Simulation summary

formula, symmetry, system, functional, calculated smallest direct gap [eV], expt.
GaBP2, "P3m1, #156", +1.2% biaxial strain parallel to (0001), HSE06@PBE, 1.714, -
ordered In0.5Sc0.5N, "P3m1, #156", -, GW (G0W0 from PBE), 2.182, -
ordered AlP0.5As0.5, "P3m1, #156", -2.4% biaxial strain parallel to (11-20), GW (G0W0 from PBE), 2.436, -
SrFBr, "P4/nmm, #129", with the lattice vectors of SrFCl, GLLB-SC, 8.161, -
marcasite-type iron diselenide, "Pnnm, #58", -1% uniaxial deformation along [001], LDA (VWN), 0.812, -
wurtzite zinc(II) oxide, "P63mc, #186", +1.2% biaxial strain parallel to (0001), HSE06+D3(BJ), 2.515, unstrained ZnO (P63mc): band gap 3.2 eV (300 K)
zinc-blende InP, F-43m, at 3 GPa, GW (G0W0 from LDA), 1.491, "InP (sphalerite, F-43m) at ambient pressure: band gap 1.35 eV (at Γ)"
GaAlN2, P3m1, +1.2% biaxial strain in the (0001) plane, PBEsol, 2.714, -
Ca2AsI, R-3m, -, WC, 1.692, -
cadmium(II) chloride, "Pnnm, #58", -, HSE06@PBE, 4.147, "CdCl2 (R-3m): band gap 6.4 eV (single crystal, near-normal-incidence reflectance)"
ordered Si0.5Ge0.5, "P-6m2, #187", +2.4% biaxial strain parallel to (0001), GW (G0W0 from PBE), 0.638, -
cubic boron nitride, -, -0.5% biaxial strain parallel to (111), WC, 8.749, "BN (hexagonal (layered), P63/mmc): smallest direct gap 6.42 eV (film, 300 K, photocurrent excitation spectroscopy)"
zinc-blende GaP, F-43m, at 8 GPa, B3LYP, 3.803, "GaP (zincblende, F-43m) at ambient pressure: smallest direct gap 2.78 eV (300 K)"
ordered Hg0.5Zn0.5Se0.5Te0.5, "R3m, #160", -, HSE06, 0.285, -
zincblende aluminum arsenide, -, -, MS2, 2.728, "smallest direct gap 2.9 eV (zinc blende, photoresponse of surface barrier contact)"
delafossite CuRhO2, "R-3m, #166", +0.8% biaxial strain parallel to (0001), r²SCAN, 1.473, -
LiScS2, R-3m, at 2 GPa, optB88-vdW, 2.382, -
β-magnesium silicide, -, +2% uniaxial deformation along [111], HSEsol, 2.353, unstrained Mg2Si (Fm-3m): smallest direct gap 2.17 eV
wurtzite beryllia, -, -, HSE06@PBE, 9.522, band gap 10.6 eV (wurtzite)
BeZnS2, "P-4m2, #115", -2.4% uniaxial deformation along [100], HSEsol, 3.965, -
CaMg2As2, "P-3m1, #164", -, GW (G0W0 from PBE), 2.350, -
NiSi3P4, "I-42m, #121", -, HSE06, 1.029, -
fluorite cadmium(II) fluoride, -, +0.75% biaxial strain parallel to (001), GW (G0W0 from PBE), 6.152, unstrained CdF2 (Fm-3m): smallest direct gap 8.4 eV
chalcopyrite copper indium telluride, -, under an applied pressure of 1.5 GPa, PBEsol0, 1.232, CuInTe2 (I-42d) at ambient pressure: band gap 0.95 eV